## Ca3As2O8 (R-3m)
DFT-PBEsol results
density ρ: 4.043 g/cc
average nearest-neighbor distance: 1.835 angstrom
length of lattice vector a: 5.489 angstrom
c: 18.80 angstrom
average distance from As to its 4 nearest neighbors: 1.706 angstrom
measured: Ca3As2O8 (R3c): density 3.6 g/cm³ (298 K)

## rock-salt KCl (Fm-3m), Se_Cl, 1 out of 16
PET-OMat-S+D3(BJ) (machine-learned potential) results
substitutional energy: 3.47 eV

## (001) TiSiGe surface (P2/c), film 6.0 angstroms in thickness
DFT-r2SCAN results
workfunction: 4.74 eV

## hexagonal Gd2O3 (P-3m1), (0001) surface, 5.8 Å film
DFT-PBEsol results
ionization potential (IP): 5.86 eV

## (001) tetragonal BaO2 surface, film 16.9 angstroms in thickness
DFT-r2SCAN results
average nearest-neighbor distance: 1.887 angstrom
film thickness (nucleus to nucleus): 15.23 angstrom
shortest nearest-neighbor distance: 1.491 angstrom

## rutile HfO2, neutral V_O, 24-atom host supercell, O-rich regime
DFT-PBE results
remark: doubtful: it includes the strain energy of another functional's geometry
defect formation enthalpy ΔHf: 6.95 eV

## VPdNi (Imm2), (110) surface, 6.5 Å film
DFT-PBE results
specific surface energy: 1.91 J/m2

## (11-20) CuPt-type Ga2AsSb surface, film 8.3 angstroms in thickness
DFT-PBEsol results
ionization potential (IP): 4.76 eV

## Au5CuSn6 (C2/m)
DFT-PBEsol results
remark: without LO-TO splitting
highest phonon wavenumber at q = 0 (without LO–TO splitting): 205 1/cm

## (11-20) CuPt-ordered GaAlAs2 surface (R3m), film 4.0 angstroms in thickness
DFT-r2SCAN results
electron affinity χ: 3.63 eV

## (110) AuCu I surface, film 6.1 angstroms in thickness
WC results
remark: doubtful: it includes the strain energy of another functional's geometry
specific surface energy: 1.39 J/m2

## Ge2Al2S5 (P-3m1), isolated sheet, 1-layer
DFT-PBEsol results
ionization potential (IP): 5.41 eV

## pyrite-type PtAs2, S_As, 12.5% S doping
DFT-PBE results
length of lattice vector a: 6.054 angstrom
⟨dNN⟩ (dopant site, 4-fold coordination): 2.506 angstrom
volumetric strain based on volume per atom: -0.228 %

## CoGa3 (P42/mnm)
DFT (LDA) results
density of states N(E) averaged over approximately EF ± 0.4 eV: 0.364 states/eV per atom

## (001) YInN2 surface (I41/amd), film 7.0 angstroms in thickness
DFT-PBEsol results
workfunction: 3.97 eV

## (110) thortveitite-type In2Ge2O7 surface (C2/m), film 10.6 angstroms in thickness
HSE06@PBE results
ionization potential (IP): 8.80 eV

## Ga4AlP5 (R3m), (11-20) surface, 3.9 Å film
HSE03 results
theoretical lowest direct bandgap: 2.670 eV

## ZnSnI6, isolated sheet
HSE06@PBE results
ionization potential (IP): 6.72 eV

## Hf2TaS5Se (P3m1), neutral Ta-on-Hf antisite (site 2 of 2), 36-atom cell
PBE+D3(BJ) results
average outward relaxation of the first-neighbor shell around the defect: -0.043 angstrom
maximum atomic displacement in the host lattice: 0.050 angstrom

## In3NAsSb (P3m1)
DFT-PBE results
lowest optical phonon frequency at Γ (imaginary shown as negative): 31.06 1/cm

## Li2SrNb2O7 (Cmcm)
DFT-HSE06 results
theoretical widest gap in the density of states around EF: 3.115 eV
theoretical ε(lowest unoccupied) − ε(highest occupied): 3.115 eV

## (100) CuMnAs surface (P4/nmm), film 5.3 angstroms in thickness
MACE-MPA-0 (machine-learned potential) results
remark: not the ground state
specific surface energy: 0.84 J/m2

## Bi4Sb4TeSe11 (Pm)
RPBE+D3 results
remark: doubtful: it includes the strain energy of another functional's geometry
enthalpy of mixing ΔH_mix from the C2/m end members BiSbTe3 and BiSbSe3: -4.357 meV atom⁻¹

## Rh3Te4 (C2/m)
AM05 results
density of states N(E) averaged over approximately EF ± 0.2 eV: 0.585 states/eV per atom

## Pt2GeSi (Pmn21)
MACE-MPA-0 (machine-learned potential) results
modulus of rigidity (Hill average): 53.77 GPa
polycrystalline Young's modulus (Hill): 146.0 GPa
frequency of the highest optical mode at Γ in the computed cell: 355.0 1/cm
ν (Hill average): 0.357
polycrystalline longitudinal sound velocity: 4.356 km/s
transverse elastic wave velocity in the polycrystal: 2.052 km/s

## (11-20) FeCoSi4 surface (R-3m), film 3.8 angstroms in thickness
DFT-r2SCAN results
remark: doubtful
specific surface energy: 1.73 J/m2

## RhPd2, (0001) film, about 14 Å thick ({111} on the underlying cubic axes), with Cu for the outermost Pd
DFT-PBEsol results
theoretical bandgap: 0.00 eV

## Cd2HgS3 (Cmc21)
rev-vdW-DF2 results
enthalpy of mixing ΔH_mix from the P63mc end members CdS and HgS: 2.722 meV atom⁻¹

## Ag3Pb (Fm-3m)
DFT-PBE results
theoretical bandgap: 0.00 eV

## Y3ScSi6N8O6 (Cm)
MACE-MPA-0 (machine-learned potential) results
frequency of the highest optical mode at Γ in the computed cell: 1068 1/cm

## MgCdZn2O4 (P3m1), neutral Zn_Cd, cell size N_atoms = 32
DFT (LDA) results
average outward relaxation of the first-neighbor shell around the defect: -0.174 angstrom
maximum atomic displacement in the host lattice: 0.234 angstrom

## (11-20) wurtzite CdTe surface, film 14.0 angstroms in thickness
DFT-PBE results
theoretical bandgap: 1.29 eV
measured: CdTe (wurtzite, P63mc): band gap 1.53 eV (nanostructure, micro-photoluminescence)